First-principles data

Hg3AgCsO4 in P-42m, #111; r2SCAN; volume: 22 Å3/atom
K2Sn(BO3)2 in R-3m; r2SCAN+rVV10; volume: 12 Å3/atom
HgF2 in Pnma, #62; r2SCAN; volume: 13 Å3/atom; vs experimental value: HgF2 (Fm-3m): volume 14.17 Å³/atom (diffraction)
Ba5Cu42P10 in P4/mmm; r2SCAN; magnetization M: 0.0 μB/atom
MoMgSr2N4 in I-4, #82; r2SCAN; magnetization M: 0.0 μB/atom
In6CuBa in P4/mmm, #123; r2SCAN, for the best-conducting or the mean polarisation; ħω_p of the lowest plasmon (most conductive polarisation or polarisation average): 10.96 eV
Ti3N2H in R3m, #160; a learned potential, harmonic, on a structure that the potential relaxed and DFT didn't; lowest Γ-point optical phonon frequency from a machine-learned potential (negative if imaginary): 174 cm-1; highest Γ-point phonon frequency without LO-TO splitting (machine-learning potential): 1605 cm-1; lowest cell-doubling zone-boundary phonon frequency (MLIP, imaginary modes shown as negative): 83 cm-1; MLIP minimum phonon frequency ω_min (negative if imaginary, otherwise 0): 0 cm-1; MLIP maximum phonon frequency: 1616 cm-1; first moment of the normalised phonon DOS from a machine-learned potential: 556 cm-1
Cd2(HCO2)3(OH) in P1, #1; r2SCAN; theoretical smallest direct gap: 4.38 eV